Crystal, Symmetry, System, Method, Remark, Result, experiment
FeMnO3, P21/m, -, HSE06, -, largest spin moment on one atom 3.665 μB, -
rhombohedral LiFeSn2O6, "R3, No. 146", parallel spins, WC+U, -, largest spin moment on one atom 4.170 μB, -
tetragonal Pb3Sc2Cr2As2O5, "I4/mmm, No. 139", -, HSE06, -, largest spin moment on one atom 3.514 μB, -
hexagonal MoClI3, "P63mc, No. 186", -, LDA, -, largest spin moment on one atom 1.399 μB, -
orthorhombic KCr2F7, "Cmmm, No. 65", fixed KTi2F7 cell, HSE06, -, largest spin moment on one atom 2.559 μB, -
triclinic C10H24Cu2N4O8, "P-1, No. 2", at p = 1 GPa, r²SCAN+D4, not the ground state, largest spin moment on one atom 0.640 μB, -
orthorhombic HMnOBr, "Pmc21, No. 26", fixed HMnOCl cell, HSE06, -, largest spin moment on one atom 4.563 μB, -
orthorhombic CsAuMnTe2, "Cmme, No. 67", ↑↑↓, LDA+U, -, largest spin moment on one atom 4.493 μB; energy relative to the parallel start -63.17 meV per Mn atom, -
rhombohedral Ca4NiSe5, "R-3m, No. 166", -, PBEsol, -, largest spin moment on one atom 1.182 μB, -
hexagonal Fe3N, "P6322, No. 182", AFM ↑↓↑↓, HSE06, -, largest spin moment on one atom 2.803 μB, "Fe3N (P6322): ordered moment = 2.2 μB (powder, for Fe, 4.2 K, time-of-flight neutron diffraction)"
perovskite ScVO3, -, under uniaxial strain of -0.5% in the [010] direction, PBEsol, -, "largest spin moment on one atom 1.505 μB; energy relative to the unstrained cell 0.150 meV/atom; uniaxial stress, positive in tension -0.968 GPa", -
KFeO6Cl, P312, at 5 GPa, PBEsol, -, largest spin moment on one atom 1.514 μB, -
tetragonal BiFeO3, "P4mm, No. 99", "+3% strain along [100], no Poisson relaxation", r²SCAN+rVV10, -, "largest spin moment on one atom 3.948 μB; energy relative to the unstrained cell 6.995 meV/atom; uniaxial stress, positive in tension 6.021 GPa", "unstrained BiFeO3 (rhombohedrally distorted perovskite, R3c): ordered moment = 4.11 μB (single crystal, for Fe)"
rhombohedral Ba2LaRuO6, "R-3, No. 148", "+3% strain along [0001], no Poisson relaxation", HSE06, -, "largest spin moment on one atom 2.206 μB; uniaxial stress, positive in tension 4.502 GPa", "unstrained Ba2LaRuO6 (P-1): ordered moment = 1.96 μB (powder, for Ru, neutron diffraction)"
cubic TaCo7, "Fm-3m, No. 225", -, HSE03, -, largest spin moment on one atom 1.895 μB, -
orthorhombic CuMoO4, "Cmcm, No. 63", under uniaxial strain of +2.4% in the [100] direction, r²SCAN, -, "largest spin moment on one atom 0.689 μB; energy relative to the unstrained cell 3.922 meV/atom; uniaxial stress, positive in tension 4.203 GPa", -